Calculated properties

Task: estimate the DFT (PBEsol) result for rutile-type IrO2.
Answer: volume 11 Å³ per atom
Measurements on it find a volume of 10.68 Å³/atom (diffraction).

Task: estimate the DFT-LDA result for BaNiPb3 in I4mm.
Answer: volume 26 Å³ per atom

Q: What does MACE-MPA-0 (machine-learned potential) give for CoNi3Pd4 in R3m?
A: The bulk modulus is 176 GPa.

Q: What does TPSS give for orthorhombic ScCsTe2 in Ama2, orthorhombic (remark: doubtful: it includes the strain energy of another functional's geometry)?
A: The formation energy is -1.2 eV per atom.